[GGA-PBEsol] monoclinic V4CN [C2/m, no. 12], using the Ta4CN cell parameters: room-temperature resistivity = 89 μΩ cm
[r2SCAN-L] tetragonal MgZr3Ti2 [P4/mmm, no. 123]: cell volume per atom = 21 Å³/atom
[PET-MAD-S 1.6 (machine-learned potential)] half-Heusler ZrCoBi, under uniaxial strain of +2% in the [110] direction, other dimensions fixed: total energy per atom referenced to zero strain = 4.869 meV per atom, applied uniaxial stress (σ > 0 for tension) = 3.903 GPa
[optPBE-vdW] orthorhombic Ga2NSb [Pmc2_1, no. 26], +1.2% axial strain in the [100] direction: density of states N(E) averaged over approximately EF ± 0.2 eV = 0.221 states/eV per atom, total energy per atom referenced to zero strain = 0.636 meV per atom, applied uniaxial stress (σ > 0 for tension) = 0.879 GPa
[PBEsol+D3(BJ)-ATM] tetragonal BaSrSn2N4 [I-4, no. 82]: hole eff. mass (directional harmonic avg.) = 0.904 m₀, GH = 27.87 GPa, VRH Young's modulus = 76.08 GPa, maximum zone-centre phonon frequency ω_max of the modelled cell = 668.8 1/cm, νH = 0.365, polycrystalline P-wave velocity = 4.546 km/s
[r²SCAN] 21R-SiC, +2.4% axial strain in the [1-100] direction (remark: without LO-TO splitting): highest-frequency Γ mode without LO–TO splitting = 952 1/cm; vs experiment: unstrained SiC (3-layer polytype, F-43m): highest zone-centre phonon = 795 cm⁻¹ (Raman)
[GGA-PBEsol] tetragonal Sc3Ru2Ir [P4/mmm, no. 123] (remark: without LO-TO splitting): highest-frequency Γ mode without LO–TO splitting = 307 1/cm
[r²SCAN] rock salt ZrN, +1.5% axial strain in the [111] direction: lattice parameter along the a axis = 4.596 Å, mass per unit volume = 7.200 g cm⁻³, average nearest-neighbor distance = 2.298 Å, minimum distance from Zr to its nearest neighbors = 2.298 Å, longest Zr–X distance (X = first-shell neighbor) = 2.298 Å, average Poisson strain = -0.423 %; vs experiment: unstrained ZrN (NaCl type, Fm-3m): a = 4.567 Å; unstrained ZrN (rocksalt, Fm-3m): density = 7.3 g/cm³ (X-ray density)
[GGA-PBEsol] LaGaOSe2 [Aem2] (remark: doubtful): ε∞ (isotropic average) = 8.361, orientationally averaged refractive index in the long-wavelength limit = 2.892
[GGA-PBEsol] GaBP2 [R3m]: bulk modulus B0 = 112 GPa
[HSE] triclinic Cs2KRbAgAuP2 [P1, no. 1] (remark: doubtful: it includes the strain energy of another functional's geometry): mixing enthalpy with respect to Pm Cs2KRbAu2P2 and Pm Cs2KRbAg2P2 = 0.841 meV per atom
[GGA-PBEsol] monoclinic Ti2MoC2 [Cm, no. 8]: cell volume per atom = 11 Å³/atom
[HISS] triclinic La5YMo2O12 [P1, no. 1] (remark: not the ground state): net magnetic moment μ = 0.3 μB/atom
[LDA] trigonal CrTiSi3C5 [P3m1, no. 156], (0001) in-plane biaxial strain of +1%: net magnetic moment μ = 0.2 μB/atom
[HSE03] Ti2CAs [R-3m] (remark: doubtful: it includes the strain energy of another functional's geometry): energy relative to the P63/mmc phase = 100.0 meV per atom
[r²SCAN] monoclinic CsLiCd3O4 [Cm, no. 8]: hole eff. mass (directional harmonic avg.) = 0.956 m₀
[HSE] TiRuPtAl [I-4m2]: cell volume per atom = 14 Å³/atom
[BEEF-vdW] monoclinic TaPtGe [P2_1/m, no. 11]: cell volume per atom = 17 Å³/atom
[HSE] HgBe3STe3 [Amm2]: calculated lowest direct bandgap = 1.534 eV, hole eff. mass (directional harmonic avg.) = 0.290 m₀
[PET-MAD-S 1.6 (machine-learned potential)] tetragonal Hf5Pt3 [P-4m2, no. 115], +1% axial strain in the [001] direction (remark: without LO-TO splitting): highest-frequency Γ mode without LO–TO splitting = 226 1/cm
[HSE] trigonal CsKNaSb [P-3m1, no. 164]: mass per unit volume = 3.119 g cm⁻³, average nearest-neighbor distance = 3.532 Å, lattice parameter along the a axis = 5.698 Å, average distance from the Sb site to its 3 nearest neighbors = 3.292 Å
[PET-OMAD-S (machine-learned potential)] tetragonal TiPd2Zn [I4/mmm, no. 139]: GH = 58.19 GPa, VRH Young's modulus = 155.5 GPa, C11 = 192.6 GPa, C12 = 138.6 GPa, C13 = 136.5 GPa, C33 = 216.3 GPa
[r²SCAN] tetragonal Pb3Sn2SeTe4 [I4mm, no. 107], under uniaxial strain of +2.4% in the [100] direction, other dimensions fixed: average nearest-neighbor distance = 3.040 Å, minimum distance from Sn to its nearest neighbors = 2.821 Å, longest Sn–X distance (X = first-shell neighbor) = 3.438 Å
[r²SCAN] MgZn3S3Se [Cm]: maximum zone-centre phonon frequency ω_max of the modelled cell = 355.8 1/cm